DFT results

* Sr<sub>2</sub>Al<sub>3</sub> [#43]: PBEsol elastic Debye temperature 299.2 K
* CdZn<sub>3</sub>Se<sub>2</sub>Te<sub>2</sub> [#6]: Stillinger-Weber (force field) volume 26.8 Å³ per atom
* AuCu<sub>2</sub>Sn [#119]: HSE06 calculated band gap 0.00 eV
* KLiF<sub>2</sub> [#12]: PBEsol+D3(BJ) volume 13.6 Å³ per atom
* SnHfSi2O8 [Cmm2]: HSE06 energy of formation -2.55 eV per atom
* NaPdO<sub>6</sub>Br [#149]: r²SCAN lowest optical phonon at the zone centre (negative if imaginary) 163.9 cm⁻¹, mean electronic relative permittivity 5.060, long-wavelength refractive index (mean over directions) 2.249
* BeZn<sub>3</sub>S<sub>2</sub>Se<sub>2</sub> [#160]: vdW-DF-cx calculated band gap 1.74 eV
* Ba<sub>2</sub>CuAg [#160]: r²SCAN volume 39.0 Å³ per atom
* Ba2LaRuO6 [#148], biaxially strained by -0.75% in the (0001) plane: PBEsol (remark: not the ground state) volume 15.2 Å³ per atom [measured: unstrained Ba2LaRuO6 (P-1): volume = 15.59 Å³/atom (diffraction)]
* NbS [P-6m2], -1% biaxial strain in the (10-10) plane: HSE06 volume 15.1 Å³ per atom [measured: unstrained NbS (P-6m2): volume = 15.55 Å³/atom (diffraction)]
* K6O2Te [P-31m]: r²SCAN (remark: without LO-TO splitting) top optical phonon 312 cm⁻¹
* Pt<sub>6</sub>InSi [#123]: HSE06 energy of formation -0.51 eV per atom
* Sr<sub>2</sub>Bi<sub>2</sub>O<sub>7</sub> [#74], +1% equibiaxial strain in (010): r2SCAN+D4 energy relative to the unstrained cell 1.864 meV/atom, mean in-plane stress, positive in tension 1.968 GPa
* V6Mo [R-3], -1.5% biaxial strain in the (0001) plane: LDA density of states within about 0.2 eV of the Fermi level 1.469 states/eV per atom
* ScRhCuMg [#216]: PBEsol energy of formation -0.46 eV per atom
* Pd<sub>2</sub>Cl<sub>5</sub>F<sub>3</sub> [#8], -3.6% equibiaxial strain in (001): r²SCAN longest distance from Pd to its first shell of neighbours 2.435 Å, strain normal to the (001) plane 4.276 %
* Zr2MoB6 [P6/mmm]: LDA density of states within about 0.2 eV of the Fermi level 0.436 states/eV per atom
* Pb<sub>3</sub>GeSe<sub>4</sub> [#166]: PET-MAD-S 1.6 (machine-learned potential) lowest optical phonon at the zone centre (negative if imaginary) -57.41 cm⁻¹
* Hf2VPd2 [I4/mmm]: r²SCAN net moment 0.58 μB per atom
* Co<sub>2</sub>NiGe<sub>2</sub> [#160], uniaxially strained by -0.8% along [11-20]: HSE06 density of states within about 0.2 eV of the Fermi level 0.337 states/eV per atom, energy relative to the unstrained cell 0.444 meV/atom, uniaxial stress, positive in tension -1.455 GPa
* Na<sub>2</sub>CsNbO<sub>4</sub> [#121], -3% equibiaxial strain in (001): LDA volume 16.4 Å³ per atom
* AuAgCl<sub>6</sub> [#148], -1% equibiaxial strain in (0001): N12 (remark: without LO-TO splitting) top optical phonon 297 cm⁻¹
* Al5P4As [I-4m2]: r²SCAN lattice constant a 3.898 Å, lattice constant c 27.55 Å, density 2.647 g/cm³, mean distance to the nearest neighbour 2.381 Å, shortest distance from As to its first shell of neighbours 2.432 Å, longest distance from As to its first shell of neighbours 2.432 Å
* In<sub>5</sub>P<sub>2</sub>As<sub>2</sub>Sb [#44]: AM05 calculated band gap 0.00 eV